Simulation summary

Compound  Space group  Case  Method  Remark  Result  experiment
SrLaFeSnO6  Pc  neutral Fe vacancy, 40-atom cell  r²SCAN  not the ground state  maximum site-projected spin moment 3.331 μB  -
Sr3ScCrO6  R-3c  -  r2SCAN+rVV10  not the ground state  maximum site-projected spin moment 2.497 μB  -
angelellite (Fe$_{4}$As$_{2}$O$_{11}$)  -  -  TM  not the ground state  maximum site-projected spin moment 4.038 μB  ordered moment 3.34 μB (for Fe, neutron powder diffraction)
Sr3V2O8  R-3m  Sn substituting for V, 25% Sn  TASK  doubtful: the cell's symmetry or starting geometry may have kept it from a lower structure  maximum site-projected spin moment 0.310 μB  -
Ba4Ca2FeRuSe12  C2/m  -  r²SCAN  -  maximum site-projected spin moment 3.292 μB  -
triclinic Cu$_{3}$Nb$_{2}$O$_{8}$  P$\bar{1}$  -  LMBJ  not the ground state  maximum site-projected spin moment 0.803 μB  ordered moment 0.89 μB (triclinic, polar helicoidal magnetic phase, powder, for Cu, 1.6 K)
CoPt  -  slab model of the (001) surface, around 7 angstroms thick, outermost platinum swapped out for rhodium  r2SCAN+SOC  -  maximum site-projected spin moment 2.053 μB; largest magnitude of the atomic orbital moment μ$_{L}$ 0.078 μB  -
orthorhombic Ga$_{2}$GeO$_{5}$  Pnnm  point defect Nb$_{\mathrm{Ge}}$, site fraction 1/4  HSE06  doubtful: differences from other cells or methods may come from unequal k-meshes, smearings or other settings  maximum site-projected spin moment 0.500 μB  -
cubic Cs$_{2}$RbFeF$_{6}$  Fm$\bar{3}$m  (110) facet, t$_{film}$ = 13.0 Å  EV93  -  maximum site-projected spin moment 4.196 μB  -
monoclinic VAlO$_{3}$  P2$_{1}$/m  (100) facet, t$_{film}$ = 19.6 Å  r2SCAN+D3(BJ)  not the ground state  maximum site-projected spin moment 1.689 μB  -
Nb$_{3}$Mo$_{2}$Ru  -  slab model of the (010) surface, ≈14-Å-thick layer, film plane {110} in the underlying cubic frame, outermost Ru exchanged for Co  PBEsol  doubtful  maximum site-projected spin moment 0.283 μB  -
triclinic CuPtF$_{6}$  P$\bar{1}$  -  PBEsol+U  -  maximum site-projected spin moment 0.774 μB  -
monoclinic MgMnBi$_{2}$S$_{4}$Br$_{2}$  C2/m  -  r2SCAN+rVV10  not the ground state  maximum site-projected spin moment 4.451 μB  -
monoclinic HfMnO$_{4}$  P2/c  -  r2SCAN+rVV10  not the ground state  maximum site-projected spin moment 2.566 μB  -
rhombohedral LaFeAl$_{2}$O$_{6}$  R3  -  r2SCAN+rVV10  not the ground state  maximum site-projected spin moment 4.024 μB  -
trigonal FePd$_{2}$O$_{6}$  P$\bar{3}$1m  2D slab, 3-layer stack  rVV10  -  maximum site-projected spin moment 1.665 μB  -
orthorhombic Mn$_{2}$ClI$_{5}$  Amm2  -  HSE06  -  maximum site-projected spin moment 4.257 μB  -
trigonal manganese disulfide  P$\bar{3}$m1  2D slab, 1-layer  HSE03  -  maximum site-projected spin moment 3.416 μB  -
orthorhombic Cs$_{2}$RbMnO$_{4}$  Imm2  (100) facet, t$_{film}$ = 6.3 Å  HSE06  -  maximum site-projected spin moment 1.632 μB  -
tetragonal Sr$_{2}$CuGe$_{2}$O$_{7}$  P$\bar{4}$2$_{1}$m  (100) facet, t$_{film}$ = 4.1 Å  r²SCAN  -  maximum site-projected spin moment 0.615 μB  -
H2VO3  C2/c  -  r2SCAN+D3(BJ)  -  maximum site-projected spin moment 0.802 μB  -
orthorhombic TaVO$_{5}$  Pnma  point defect Ge$_{\mathrm{O}}$ (site 3 of 4), site fraction 1/20  PBEsol  doubtful: differences from other cells or methods may come from unequal k-meshes, smearings or other settings  maximum site-projected spin moment 0.812 μB  -
wolframite-type scandium tantalate  -  point defect Re$_{\mathrm{Ta}}$, site fraction 1/4  r2SCAN+D3(BJ)-ATM  doubtful: differences from other cells or methods may come from unequal k-meshes, smearings or other settings  maximum site-projected spin moment 1.026 μB  -
orthorhombic copper metasilicate  Pmma  -  PBEsol+SOC  not the ground state  maximum site-projected spin moment 0.635 μB; largest magnitude of the atomic orbital moment μ$_{L}$ 0.064 μB  -